Simulation summary

Crystal & Symmetry & Theory & Remark & Formation enthalpy [eV atom⁻¹] & expt. \\
\hline
MgCd2ZnTe4 & Cm & PET-OMat-S (machine-learned potential) & - & -0.56 & - \\
SbB$_2$N$_3$ & P3m1, no. 156 & rev-vdW-DF2 & - & -0.01 & - \\
YVCu2Si4 & P4mm & LDA & doubtful: it includes the strain energy of another functional's geometry & -0.40 & - \\
ZnFe$_2$HfO$_6$ & R3, no. 146 & PBE & - & -1.87 & - \\
RuMnO4 & Cmmm & r2SCAN & doubtful: it includes the strain energy of another functional's geometry & -1.54 & - \\
La4CuCoO8 & Cmmm & PBE+U & - & -3.07 & - \\
Cd$_2$HgS$_2$Se & P3m1, no. 156 & PET-MAD-S 1.6 (machine-learned potential) & - & -0.60 & - \\
Ga3P2As & P3m1 & PBEsol+D3 & - & -0.36 & - \\
Cu$_2$TlS$_2$ & I4/mmm, no. 139 & SevenNet-0 (machine-learned potential) & - & -0.26 & - \\
Nb$_8$Co$_3$Zn & C222, no. 21 & PBE & - & -0.09 & - \\
PtNiSi$_2$ & P4mm, no. 99 & PBEsol & - & -0.57 & - \\
AuInCl$_4$ & C2/m, no. 12 & LDA & doubtful: it includes the strain energy of another functional's geometry & -0.99 & - \\
Mg$_2$Cd$_2$CaZnO$_6$ & Cm, no. 8 & r2SCAN & - & -2.09 & - \\
zincblende indium antimonide & F$\bar{4}$3m, no. 216 & LDA & doubtful: it includes the strain energy of another functional's geometry & -0.08 & formation enthalpy = -30.5 kJ/mol \\
B$_4$Al$_2$N$_5$P & P3m1, no. 156 & r2SCAN & - & -0.81 & - \\
gallium antimonate (GaSbO$_4$) & P3$_1$21, no. 152 & PBE & - & -1.40 & - \\
RbFeSiO$_4$ & Pna2$_1$, no. 33 & PBE+U & - & -2.51 & - \\
HfTaNbSi3 & I4mm & rVV10 & doubtful: it includes the strain energy of another functional's geometry & -0.15 & - \\
Zn$_3$SeTe$_2$ & P3m1, no. 156 & r2SCAN & - & -0.63 & - \\
Al2SiO5 & C2/c & PBE & doubtful: it includes the strain energy of another functional's geometry & -2.76 & Al2SiO5 (sillimanite, Pnma): formation enthalpy = -2587.8 kJ/mol (298 K) \\
In$_2$GaP$_3$ & Imm2, no. 44 & PBE & - & -0.28 & - \\
SnGeTe$_2$ & P4/mmm, no. 123 & PET-OMat-S (machine-learned potential) & - & -0.16 & - \\
GaAl$_2$B$_3$N$_6$ & Amm2, no. 38 & LDA & - & -0.55 & - \\
Al$_3$SbPAs & P3m1, no. 156 & PET-OMAD-S+D3(BJ) (machine-learned potential) & - & -0.25 & - \\
PtNiCu$_2$Al$_4$ & Pmmm, no. 47 & PBE & - & -0.51 & - \\
TaNb$_2$Ru$_9$ & Cmmm, no. 65 & r2SCAN & - & -0.17 & - \\
Er2Cr3Ge & Ama2 & PBE & - & -0.03 & - \\
Pt$_3$Zn$_3$Sn$_2$ & R3m, no. 160 & PW91 & doubtful: it includes the strain energy of another functional's geometry & -0.21 & - \\
Ni$_3$Pt$_2$Mn & P4/mmm, no. 123 & PBEsol & - & -0.04 & - \\
Ga$_6$InAlN$_8$ & P$\bar{4}$2m, no. 111 & PET-OMAD-S (machine-learned potential) & - & -0.62 & - \\
Mo$_2$Co$_3$Pt$_3$ & Pmmm, no. 47 & RPBE & doubtful: it includes the strain energy of another functional's geometry & -0.02 & - \\
YScCl$_6$ & R3, no. 146 & revPBE & doubtful: it includes the strain energy of another functional's geometry & -2.27 & - \\